First-principles data

formula  space group  case  functional  remark  result  measured
tetragonal silver aluminum selenide  P-4m2, tetragonal  -1.5% biaxial strain in the (001) plane  HSE06 hybrid DFT  -  calculated bandgap energy 1.9 eV  unstrained AgAlSe2 (I-42d): band gap = 2.7 eV (powder, diffuse reflectance)
orthorhombic InAlN2  Pmc2_1, orthorhombic  -2.4% biaxial strain in the (010) plane, other dimensions held  SevenNet-0 (machine-learned potential)  -  energy difference ΔE with respect to the unstrained lattice 18.94 meV per atom; mean in-plane stress (negative in compression) -10.15 GPa  -
2H-YCuO2  P6_3/mmc, hexagonal  at 5 GPa  r2SCAN meta-GGA  -  ΔV/V0 -3.683 %  -
trigonal ScZn2  P-3m1, trigonal  -  r2SCAN meta-GGA  -  calculated bandgap energy 0.0 eV  -
cubic Au3PS4  P-43m, cubic  -  LDA+SOC  -  N(E) within ~0.2 eV of EF 0.159 states/eV per atom  -
Hg2Mg2STe2Se  Amm2  -  Hartree-Fock+SOC  -  atomic volume 32 A^3/atom  -
cubic LuAl  Pm-3m, cubic  -  GGA-PBEsol  -  atomic volume 21 A^3/atom  -
tetragonal chromium disilicide  I4/mmm, tetragonal  -  r2SCAN meta-GGA  -  N(E) within ~0.2 eV of EF 0.061 states/eV per atom  -
TiNi2Ge  P63/mmc  -  MACE-MPA-0 (machine-learned potential)  -  G_VRH 78.10 GPa; aggregate Young's modulus Y (VRH) 203.5 GPa; stiffness matrix element C11 298.6 GPa; stiffness matrix element C12 131.9 GPa; stiffness matrix element C13 93.24 GPa; stiffness matrix element C33 314.1 GPa  -
cubic Nb6WAl  Pm-3, cubic  -  TASK  -  calculated bandgap energy 0.0 eV  -
Nb4Au3  P6/mmm  -  MACE-MPA-0 (machine-learned potential)  -  lowest q = 0 optical phonon frequency ν_opt (minus sign if imaginary) 46.71 1/cm  -
trigonal Pt4S2Se5Te  P3m1, trigonal  +1.5% biaxial strain in the (0001) plane  TM  -  N(E) within ~0.4 eV of EF 0.279 states/eV per atom  -
rhombohedral Sr2Rh3Sn  R-3m, rhombohedral  -  HSE06 hybrid DFT  -  calculated bandgap energy 0.0 eV  -
monoclinic Nb2V4N3  C2, monoclinic  -  GGA-PBEsol  -  lattice constant a 4.982 angstrom; cell parameter along the b axis 8.684 angstrom; unit-cell edge length c 4.674 angstrom; crystallographic density Dx 7.094 g cm⁻³; mean NN distance 1.997 angstrom; β (conventional cell) 92.17 °  -
MgZnO2  Pmmn  +2% biaxial strain in the (100) plane  GGA-PBEsol  -  energy difference ΔE with respect to the unstrained lattice 7.674 meV per atom; mean in-plane stress (negative in compression) 6.571 GPa  -
orthorhombic ReIr5  Cmmm, orthorhombic  +1.5% biaxial strain in the (001) plane  PET-OMAD-S (machine-learned potential)  -  energy difference ΔE with respect to the unstrained lattice 12.66 meV per atom; mean in-plane stress (negative in compression) 9.244 GPa  -
hexagonal Rb3AgTe  P6_3/m, hexagonal  -  revTPSS  doubtful  N(E) within ~0.2 eV of EF 0.439 states/eV per atom  -
niobium germanium carbide MAX phase  P6_3/mmc, hexagonal  -  PBEsol+DMFT  -  largest persistent d-electron local moment in the paramagnet 0.063 μ_B; instantaneous d-shell moment (maximum over sites) 1.692 μ_B; quasiparticle mass renormalization 1.059  -
tetragonal Rb5AuI4  I4/mmm, tetragonal  -  r²SCAN+D3(BJ)  -  lowest q = 0 optical phonon frequency ν_opt (minus sign if imaginary) 13.13 1/cm; ⟨ε∞⟩ 2.847; static refractive index n(0) averaged over directions 1.687; linear birefringence (e-ray index minus o-ray index) -0.006  -
triclinic K4ICl7  P1, triclinic  -  GGA-PBEsol  -  B0 11 GPa  -
orthorhombic MnFeInGa  Pmmm, orthorhombic  -3% biaxial strain in the (010) plane  HSE06 hybrid DFT  -  atomic volume 16 A^3/atom  -
orthorhombic Ca6PtAg  Amm2, orthorhombic  -  rev-vdW-DF2  -  N(E) within ~0.2 eV of EF 0.755 states/eV per atom  -
monoclinic hafnium trisulfide  P2_1/m, monoclinic  +2% uniaxial strain along [100]  rVV10  -  energy difference ΔE with respect to the unstrained lattice 2.505 meV per atom; uniaxial normal stress (compression negative) 1.843 GPa  -
triclinic LaLu5WO12  P1, triclinic  -  r2SCAN meta-GGA  doubtful  hole effective mass mh* harmonically averaged over directions 2.458 m_e  -